VASP (PBEsol with hybrid band edges) predicts that MoS2, doped with 10^20.51 cm⁻³ Nb, grown at 1100 °C with anion share 0.7 has a log10 of the holes per cm³ of 20.51, an acceptor level of 0.177 eV and a supersaturation of 0.0619 eV. r2SCAN predicts that intermetallic LiMgPd in Amm2 (no spin) has a density of 4.80 g/cm³, a cohesive energy of 2.94 eV/atom and a states at Fermi level of 0.296 per eV per atom. r2SCAN predicts that Mo2 S2 Sb1 in P21/m has a formation energy of -0.61 eV per atom. r2SCAN+rVV10 predicts that As1 Si1 Ta1 in P4/nmm has a volume of 16.0 Å³ per atom. In experiments on it, the volume is 16.03 Å³/atom (diffraction). r2SCAN predicts that the (20-21) surface of La3Mg3Ni2Zn in P-62m (no spin) has a surface energy of 0.93 J/m². rev-vdW-DF2 predicts that the barium lanthanum nitride Ba2LaN2 in R-3m has a density of 5.47 g/cm³ and a states at Fermi level of 0.46 per eV per atom. r2SCAN+rVV10 predicts that the hafnium tin sulfide HfSn2S6 in P-3m1 has a formation energy of -0.95 eV per atom. PBE0 predicts that γ-CuI in F-43m has a magnetic moment of 0.00 μB per atom. r2SCAN gives the (010) surface of Ti3Rh9Pt6H2 in C2 (another cut) a surface energy of 1.34 J/m². r2SCAN predicts that intermetallic Li2Pd in P6/mmm has a magnetic moment of 0.00 μB per atom. r2SCAN gives the calcium rhodium silicide CaRhSi3 in I4mm a formation energy of -0.64 eV per atom. HSE (33% exact exchange) with PBEsol spin-orbit shift predicts that ZnSe–15% ZnTe solid solution with 10^18.2 cm⁻³ Li doping, grown at 1000 °C (anion share 1) has an acceptor level of 0.0764 eV. r2SCAN+rVV10 predicts that the beryllium gallium iodide BeGa2I4 in P21 has an electron effective mass of 0.53 electron masses. r2SCAN+rVV10 predicts that the Al1 Cu1 Si1 Te4 (110) surface in I-4 has a semilocal electron affinity of 4.35 eV and a semilocal ionisation energy of 5.46 eV. r2SCAN gives intermetallic SmPd2Au3 in C2221 a density of 14.12 g/cm³, an energy above competing phases of -63 meV/atom and a states at Fermi level of 0.20 per eV per atom. r2SCAN gives LiBiO3 in R-3 a density of 7.05 g/cm³, an energy above competing phases of 47 meV/atom and a cohesive energy of 3.77 eV/atom.